Calculations on a two-dimensional crystal of GeGa₂Te₄ with DFT (PBEsol) (remark: doubtful) yield a work function of 4.84 eV.
Calculations on Sn3Si5 (R3m) with GFN1-xTB (tight binding) yield a volume of 25.8 Å³/atom.
Calculations on cubic Ba₂TiSnO₆ (Fm3̄m, No. 225) (+1.6% biaxial strain in the (001) plane) with rigid-ion Morse (force field) yield a volume of 13.6 Å³/atom.
Calculations on monoclinic MnVAs₂Br₂ (Pm, No. 6) (at 1.5 GPa) with DFT (LDA) yield a magnetic moment of 0.55 μB/atom.
With DFT (PBEsol), we obtain for tetragonal GeSb₂S₄ (I4̄m2, No. 119) (at 1 GPa) a lattice constant a of 5.391 Å, a lattice constant c of 10.64 Å, a density of 4.769 g/cm³, a mean distance to the nearest neighbour of 2.666 Å and a mean distance from the S site to its first shell of neighbours of 2.688 Å.
Calculations on MnAl2B6 (R-3m) with MACE-MPA-0 (machine-learned potential) yield a lowest optical phonon at the zone centre (negative if imaginary) of 112.3 cm⁻¹.
Calculations on tetragonal W₆RhPt (P4/mmm, No. 123) with MACE-MPA-0 (machine-learned potential) (remark: without LO-TO splitting) yield a highest zone-center phonon of 119 cm-1.
Calculations on monoclinic RuNiSi₂ (P2₁, No. 4) with DFT (LDA) (remark: without LO-TO splitting) yield a highest zone-center phonon of 446 cm-1.
Calculations on LuTaO4 (Pmn21) with SevenNet-l3i5 (machine-learned potential) (remark: without LO-TO splitting) yield a highest zone-center phonon of 938 cm-1.
Experiment gives SnS2 (P-3m1) an electronic permittivity of 5.7 (along c) and a refractive index of 2.16 (along c). Calculations on tetragonal tin(IV) sulfide (P4₂/nmc, No. 137) with PBE+D3(BJ) (remark: doubtful) yield a mean electronic relative permittivity of 7.141 and a long-wavelength refractive index (mean over directions) of 2.672.
With DFT (PBEsol), we obtain for cubic Ta₆GeSi (Pm3̄, No. 200) a density of states within about 0.2 eV of the Fermi level of 1.044 states/eV per atom, a shear modulus (Hill average) of 72.83 GPa, a Young's modulus (Hill average) of 195.8 GPa, an elastic constant C11 of 362.6 GPa, an elastic constant C12 of 132.9 GPa and an elastic constant C44 of 53.23 GPa.
Calculations on rhombohedral Rb₂TeCl₃Br₃ (R3m, No. 160) with HSE03 yield a computed band gap of 2.74 eV.
Calculations on orthorhombic MgRu₆As₂P₂ (Amm2, No. 38) (+2% biaxial strain in the (001) plane) with DFT (PBE) yield a longest distance from Mg to its first shell of neighbours of 3.039 Å and a strain normal to the (001) plane of -1.844 %.
With PBE+D3(BJ), we obtain for hexagonal WNbS₄ (P6̄m2, No. 187) (+0.5% biaxial strain in the (0001) plane) a lattice constant a of 3.241 Å, a lattice constant c of 11.98 Å, a density of 6.173 g/cm³, a mean distance to the nearest neighbour of 2.438 Å, a shortest distance from Nb to its first shell of neighbours of 2.452 Å and a longest distance from Nb to its first shell of neighbours of 2.452 Å.
With DFT (PBEsol), we obtain for Ga2AlP3 (I-4m2) a volume of 20.2 Å³/atom.
Calculations on a two-dimensional crystal of Hf₄MoSe₁₀ with DFT (PBEsol) yield a mean distance to the nearest neighbour of 2.613 Å, a height between the outermost atoms of 3.318 Å, a lattice constant a of 3.589 Å, a lattice constant b of 31.15 Å and a mean distance from the Mo site to its 6 nearest neighbours of 2.582 Å.
Calculations on CuSbPCl (P3m1) (-2.25% biaxial strain in the (0001) plane) with PBE+D3(BJ) yield a volume of 19.9 Å³/atom.
Calculations on orthorhombic magnesium silicon arsenide (Pna2₁, No. 33) with vdW-DF-cx yield an electron effective mass of 0.40 m_e.
With PET-OMAD-S (machine-learned potential), we obtain for tetragonal RhCuAl₄ (P4/mmm, No. 123) a bulk modulus of 111 GPa.
When unstrained Ni0.5Pt0.5 (alloy, Fm-3m) is measured, the ordered moment is 0.28 μB (for Ni, magnetic diffuse neutron scattering). Calculations on NiPt (R-3m) (on the lattice of NiFe) with WC yield a density of states within about 0.2 eV of the Fermi level of 1.326 states/eV per atom, a mean Fermi velocity of 3.751 10⁵ m/s, a spin polarisation near the Fermi level of -53.23 % and a largest spin moment on one atom of 0.663 μB.
Calculations on orthorhombic TiNiSi₄ (Amm2, No. 38) (at 7.5 GPa) with DFT (r2SCAN) yield a longest distance from Ni to its first shell of neighbours of 2.646 Å and a change in volume of -5.438 %.
Calculations on tetragonal Hf₃ZrO₈ (P4̄m2, No. 115) with WC (remark: doubtful) yield a hole mass (harmonic mean over directions) of 1.178 m_e.
Calculations on Cd2SSe (P-6m2) with DFT (r2SCAN) (remark: without LO-TO splitting) yield a highest zone-center phonon of 219 cm-1.
Calculations on trigonal CoNiTe₂ (P3̄m1, No. 164) with DFT (PBE) yield a density of states within about 0.2 eV of the Fermi level of 0.786 states/eV per atom and a mean Fermi velocity of 3.338 10⁵ m/s.